PBEsol run on PtAg3 [Cmmm] finished: mass per unit volume = 13.31 g/cm^3, average nearest-neighbour interatomic distance = 2.765 Å, unit-cell parameter a = 2.857 Å, lattice parameter b = 4.735 Å, unit-cell edge length c = 9.570 Å, Pt-site bond length averaged over the 14 nearest neighbours = 2.947 Å
MACE-MPA-0 (machine-learned potential) run on La4MgOS6 [P63mc], +3% uniaxial strain along [0001] finished: average volume per atom = 22.7 A^3/atom
MACE-MPA-0 (machine-learned potential) run on Pb3ZnS2Te2 [P4/mmm] finished: average volume per atom = 29.6 A^3/atom
GLLB-SC run on titanium dioxide (TiO2) [Fd-3m], -2.25% biaxial strain in the (110) plane, other dimensions held (remark: doubtful) finished: harmonic average of the effective mass of holes over crystal directions = 1.637 m₀; vs observed: unstrained TiO2 (anatase, I41/amd): hole mass = 0.8 m_e
PBE run on Sr7CaHf8O24 [Pm-3m] (remark: doubtful) finished: ΔH_f = -3.36 eV per atom
LDA run on CdZnSSe [P3m1] finished: average electron effective mass = 0.08 m₀
BLYP run on ordered Sn0.5Si0.5O2 [P-3m1] finished: average electron effective mass = 0.44 m₀
PET-MAD-S 1.6 (machine-learned potential) run on PbSnC2 [P3m1] finished: C44 = 61.23 GPa, Voigt-Reuss-Hill Poisson ratio ν_VRH = 0.191, isotropic aggregate V_P = 4.738 km s⁻¹, shear sound speed (polycrystalline) = 2.929 km s⁻¹, Debye temperature derived from elastic moduli = 372.1 K
PBE run on AuAlO2 [R-3m] finished: C13 = 91.88 GPa, C33 = 447.6 GPa, C44 = 35.65 GPa, Voigt-Reuss-Hill Poisson ratio ν_VRH = 0.317, isotropic aggregate V_P = 5.391 km s⁻¹, shear sound speed (polycrystalline) = 2.792 km s⁻¹
PBEsol run on PdCo11 [Pmm2], at 10 GPa finished: near-Fermi-level density of states (DOS, window half-width ≈ 0.4 eV) = 0.971 states/eV per atom, electron spin polarization in an energy window around E_F = -42.70 %, maximum local spin moment = 1.612 μB
PBEsol run on MnCoPd3Ni3 [P-4m2], +1% biaxial strain in the (001) plane finished: strain perpendicular to the (001) plane = -1.153 %
PBEsol run on ZnSiO3 [Imm2], -1.2% uniaxial strain along [100] finished: average volume per atom = 8.7 A^3/atom; vs observed: unstrained ZnSiO3 (C2/c): volume = 11.05 Å³/atom (diffraction)
r2SCAN run on In3Al2N4Sb [Cm] finished: lowest zone-center optical phonon frequency (negative if imaginary) = 67.27 cm-1
rSCAN run on In3GaP3Sb [Pmm2] (remark: doubtful: it includes the strain energy of another functional's geometry) finished: ΔH_f = -0.31 eV per atom
Stillinger-Weber (force field) run on Cd3HgS2Se2 [Pmm2], +0.75% biaxial strain in the (100) plane finished: elastic strain energy = 1.101 meV atom⁻¹, average in-plane stress (tensile positive) = 0.872 GPa
PBEsol run on PtCo3SnS2 [R-3m], +0.8% uniaxial strain along [0001] finished: average volume per atom = 14.5 A^3/atom
MACE-MPA-0 (machine-learned potential) run on VMnFe4 [P-6m2] finished: C44 = 61.39 GPa
SevenNet-l3i5 (machine-learned potential) run on C11b niobium disilicide [I4/mmm] finished: lowest zone-center optical phonon frequency (negative if imaginary) = 297.1 cm-1
r2SCAN run on TiSiC2 [P3m1], P3m1 order with 38% unlike pairs (remark: doubtful: it includes the strain energy of another functional's geometry) finished: energy relative to the ordered P63mc structure = -3.648 meV atom⁻¹
PBE run on ordered Hf0.5Zr0.5O2 [I41/a], +4.5% biaxial strain in the (001) plane finished: average volume per atom = 12.2 A^3/atom
PET-OMat-S (machine-learned potential) run on HfWN2 [P3m1] (remark: without LO-TO splitting) finished: highest optical phonon frequency at Γ = 585 cm-1
PBE+D3 run on Si3C5 [P-43m], -1.5% biaxial strain in the (001) plane finished: lowest zone-center optical phonon frequency (negative if imaginary) = 387.2 cm-1
PBE run on rock-salt CaS [Fm-3m] finished: average volume per atom = 23.2 A^3/atom; vs observed: volume = 23.03 Å³/atom (diffraction)
PBE run on AgCuAl [P3m1] finished: average volume per atom = 15.3 A^3/atom